Computed values

Rb2PaNp3O12 (space group P1); r²SCAN; electron effective mass along [111] 2.2 mₑ
Pt3Ge (space group C2/m); r²SCAN; lightness in the CIE L*a*b* color space 81; redness (a*) 0.00; CIELAB b* (+ yellow, − blue) 1; CIELAB chroma 1
PTeO5 (space group Pnma); r²SCAN; calculated density 4.35 g cm⁻³
BaSr2Ga2 (space group Cmc2_1); r2SCAN+rVV10; bulk elastic modulus 19 GPa
HfZr5N4 (space group C2/m); r²SCAN; avg. Im ε_inter for λ from 800 to 2500 nm 30
TiMn6Al5 (space group Immm); r²SCAN; titanium 3d density of states at the Fermi energy per eV per titanium atom 0.47; manganese 3d density of states at the Fermi energy per eV per manganese atom 0.57; aluminum 3p density of states at the Fermi energy per eV per aluminum atom 0.18
ordered RhSn0.5Si0.5 (space group Pmmn); r²SCAN (remark: metallic, and in good metals electrons carry most of the heat); B/G 2.32; compressional wave velocity 5.45 km s⁻¹; shear-wave speed c_s 2.85 km s⁻¹; mean sound speed 3.19 km s⁻¹; T_Debye 373 K; minimum lattice thermal conductivity 0.96 W/m-K
Cu3FeS8 (space group R-3); r²SCAN; mean Bader atomic volume of copper 10.8 Å3; mean Bader atomic volume of iron 9.6 Å3; mean Bader atomic volume of sulfur 17.7 Å3
LaPt9In2 (space group R-3m); r²SCAN; mean Bader atomic volume of lanthanum 19.7 Å3; mean Bader atomic volume of platinum 18.3 Å3; mean Bader atomic volume of indium 17.3 Å3
TiNiAl (space group P-62m); r²SCAN; formation energy from the elements -0.6 eV per atom
Rb2(O2)Br2 (space group P-3m1); r2SCAN+rVV10; distance between nearest oxygen atoms 1.21 Å; distance between the nearest rubidium and bromine atoms 3.37 Å
sodalite-type Na4Ga3Ge3O12(BH4); r²SCAN; mean Bader atomic volume of sodium 9.2 Å3; mean Bader atomic volume of gallium 9.1 Å3; mean Bader atomic volume of germanium 8.2 Å3; mean Bader atomic volume of hydrogen 13.9 Å3; mean Bader atomic volume of boron 3.7 Å3; mean Bader atomic volume of oxygen 19.0 Å3
CaLaPd4Sn2 (space group P-6m2); r²SCAN; imaginary part of the interband dielectric function at 0.5 eV 33; imaginary part of the interband dielectric function at 0.75 eV 15; imaginary part of the interband dielectric function at 1 eV 9.2; imaginary part of the interband dielectric function at 1.25 eV 8.0; imaginary part of the interband dielectric function at 1.5 eV 8.8; imaginary part of the interband dielectric function at 2 eV 7.2
Sc3CuO (space group Cmcm); r²SCAN; stiffness coefficient c11 194 GPa; stiffness coefficient c12 71.2 GPa; stiffness coefficient c13 68.9 GPa; stiffness coefficient c22 161 GPa; stiffness coefficient c23 74.1 GPa; stiffness coefficient c33 181 GPa
Y6AuC3 (space group P2_1/m); r²SCAN; total spin moment M_spin with spin–orbit coupling (SOC) 0.45 μB per formula unit
K2DyTmS4 (space group P2/m); r2SCAN+rVV10; energy separation between the two highest valence bands 0.00 eV
inverse spinel MgFe2O4 (space group P4_122); r2SCAN+U; magnetization M 0.0 Bohr magnetons per atom [lab value: MgFe2O4 (spinel, Fd-3m): saturation moment per atom 0.157 μB]
Pb3Yb4O12 (space group P-1); r2SCAN shifted to the HSE06 gap; n(589 nm) at 23° from c 2.24; index of refraction at 589 nm along a principal axis tilted 27° from a 2.30; real part of the refractive index at 589 nm with the electric field 30° off the b axis 2.30
LaVSe3 (space group Pnma); HSE06; calculated lowest direct bandgap 0.70 eV
Hf4AlGeC2 (space group P-6m2); r²SCAN; formation energy from the elements -0.8 eV per atom
LiTl2SbS4 (space group I-4); HSE06; calculated energy gap 2.5 eV
Sc2Pt2Al (space group Immm); r²SCAN; formation energy from the elements -1.2 eV per atom
Ca2PdCu2 (space group Immm); r²SCAN; principal component of the electric field gradient at the calcium site -1.63 ×10²¹ V/m²; η of the EFG at Ca 0.21; absolute value of eQV_zz/h at the calcium nucleus 1.60 MHz; highest Ca NQR frequency 0.342 MHz; principal component of the electric field gradient at the palladium site -10.1 ×10²¹ V/m²; η of the EFG at Pd 0.06
Ba2NiPtO6 (space group Fm-3m); r2SCAN+U; rigidity modulus 71.0 GPa; modulus of elasticity 182 GPa; ν 0.28; calculated density 7.90 g cm⁻³; modulus of hydrostatic compression 140 GPa; universal anisotropic index 0.13
CuInW2O8 (space group C2/c); r²SCAN; average volume per atom 12 A^3/atom [lab value: volume 11.68 Å³/atom (diffraction)]
CsLiNpSe3 (space group Cmcm); HSE06; calculated lowest direct bandgap 2.00 eV
Y5Bi (space group Cmmm); r²SCAN; saturation magnetization 0.045 T; spin polarization P at the Fermi energy 28 %
C12H14O4S (space group P2_1); r2SCAN+rVV10; hull distance 202 meV per atom; cohesive energy E_c 4.78 eV per atom; calculated density 1.47 g cm⁻³
LaMg9Ni3 (space group C2/m); r²SCAN; lanthanum 5d density of states at the Fermi energy per eV per lanthanum atom 1.71; lanthanum 4f density of states at the Fermi energy per eV per lanthanum atom 0.082; nickel 3d density of states at the Fermi energy per eV per nickel atom 0.50
Mg2Ni3Ir (space group P6_3/mmc), 193Ir nuclear gamma resonance (NGR) spectrum; r²SCAN; isomeric shift of iridium referred to Ir metal 1.27 mm/s
Sc3MnPt4 (space group P4/mmm); r²SCAN; d ln μ/d ln V of the magnetic moment μ 0.29; modulus of hydrostatic compression 153 GPa
Zr3Bi (space group I-4); r²SCAN; bulk elastic modulus 101 GPa